DFT results

r2SCAN gives MgPtRh2O6 (No. 65) a total magnetic moment per atom of 0.16 μB per atom.

r2SCAN, from the optical spectrum predicts that Ba2MgReO6 (Fm-3m) has an ωp,intra of 1.44 eV.

HSE06 predicts that CuBeGaTe3 (No. 20) has a calculated band gap Eg of 1.74 eV.

r2SCAN gives TcRh2 (No. 194) a formation energy of -0.12 eV/atom.

r2SCAN gives sodium metavanadate (No. 6) a mass density of 3.47 g/cm³ and a cohesive energy Ec of 5.29 eV/atom. Experimentally, NaVO3 (β, metamunirite, Pnma) has a density of 2.877 g/cm³ (synthetic, specific gravity).

r2SCAN predicts that Hf2CuAl5 (No. 123) has a formation energy of -0.43 eV/atom.

r2SCAN gives the PrCu2Si2(103) surface (No. 139) an electron work function of 3.97 eV.

r2SCAN, of the electrons alone predicts that KGe2SbTe4 (No. 12) has a birefringence of 1.539 and a refractive index n of 4.664.

r2SCAN+rVV10 with independent particles and HSE06's gap, where absorption reaches 1 per μm predicts that niobium oxide dichloride (No. 70) (gap: HSE06, wavelength: 420, thickness: 500) (remark: by direct transitions alone, 0.15 eV above the indirect gap) has a photon energy at which the absorption coefficient reaches 1 μm⁻¹ of 1.98 eV.

r2SCAN gives Li5Mg3Pd5Ge5 (No. 160) a total magnetic moment per atom of 0.00 μB per atom.

PBE gives Hf4RuPd (P4/mmm) an atomic volume of 19.1 A^3/atom.

r2SCAN+rVV10 predicts that Na3Al(PO4)2 (P-4c2) has a static εr of 5.1.

r2SCAN predicts that LaBeSiH (P4/nmm) has a r2SCAN square-wire resistivity ρ (w = 8 nm, T = 300 K) of 107.1 μΩ cm.

HSE06 gives BaIn2Te4 (No. 66) a calculated min. direct gap of 1.85 eV.

r2SCAN predicts that Na2SrPb2Te4 (No. 166) has a formation energy of -1.01 eV/atom.

anisotropic Eliashberg theory in r2SCAN predicts that Nb2CSe2 (No. 164) has a Tc (anisotropic Eliashberg, r2SCAN) of 0.3 K.

r2SCAN, averaged at 300 K predicts that zinc titanium nitride (No. 26) has an average effective mass of holes of 1.36 mₑ.

r2SCAN gives Na3B7O12 (No. 2) (remark: without LO-TO splitting) a highest-frequency Γ mode without LO–TO splitting of 1496 cm-1.

Boltzmann equation in PET-MAD, on a structure that the potential relaxed and DFT didn't predicts that Lu2O2Te (No. 139) (temperature: 300) has a wave-like tunneling fraction of κL at 300 K from the Boltzmann transport equation with a machine learning potential of 1 %, a Γ_4ph/Γ_total of heat-carrying modes (300 K, BTE, ML potential) of 8 % and a MFP below which phonons contribute 50% of κ_lat at 300 K (ML potential, BTE) of 17.7 nm.

r2SCAN predicts that CsHgTaTe4 (No. 82) has a static εr of 10.6.

r2SCAN+rVV10 gives TiAuAl (No. 194) a maximum on-site magnetic moment of 0.79 Bohr magnetons, a magnetisation μ0M of 0.00 T, a magnitude of the spin polarization at the Fermi level of 0.0 % and an energy of the lowest non-ferromagnetic order relative to the ferromagnetic state of -12 meV per magnetic atom.

self-consistent phonons (a learned potential corrected by PBEsol, on DFT's structure as the potential relaxed it when warm) predicts that cesium hexachloroselenate (No. 225) has a volume per atom at 300 K (SCPH, PBEsol-corrected ML potential) of 31.78 A^3/atom and a SCPH anharmonicity score at 300 K for the structure relaxed by a PBEsol-corrected machine-learned interatomic potential of 0.29. In experiments on Cs2SeCl6 (Fm-3m), the volume is 30.00 Å³/atom (diffraction).

r2SCAN predicts that AgTl (No. 221) has a formation energy of 0.16 eV/atom.

HSE06 predicts that AgTaS3 (No. 63) has a calculated band gap Eg of 0.45 eV.

isotropic Eliashberg theory in PBEsol predicts that Ba2PdZn (No. 38) has an isotropic Eliashberg Tc of 0.0 K.

r2SCAN predicts that AcNi2 (P6/mmm) has a maximum on-site magnetic moment of 0.41 Bohr magnetons, a magnetisation μ0M of 0.00 T, a magnitude of the spin polarization at the Fermi level of 0.0 % and an energy of the lowest non-ferromagnetic order relative to the ferromagnetic state of -6 meV per magnetic atom.

r2SCAN predicts that Ti3InH (Pm-3m) (remark: the magnetic order is undecided) has a total magnetic moment per atom of 0.01 μB per atom.

r2SCAN+rVV10 gives Y4C2I5 (C2/m) a total magnetic moment per atom of 0.00 μB per atom.

HSE06 gives rhombohedral aluminum carbide a calculated min. direct gap of 2.90 eV.

PBEsol predicts that ScTiRuB2 (No. 26) has an atomic volume of 11.5 A^3/atom.

r2SCAN+rVV10 gives LiAcSb2Se (P4/nmm) a spectral width of the hyperbolic region of 1.63 eV, a CIELAB chroma C*ab of 16, a color coordinate L* of 80, a color coordinate a* of -6, a b* of 15 and a minimum principal-axis plasma energy ħω_p,min of 1.20 eV.

r2SCAN+rVV10 predicts that ordered In0.25Al0.75Se (No. 160) has a calculated Kane energy parameter of the lowest vertical band-to-band transition of 0.23 eV.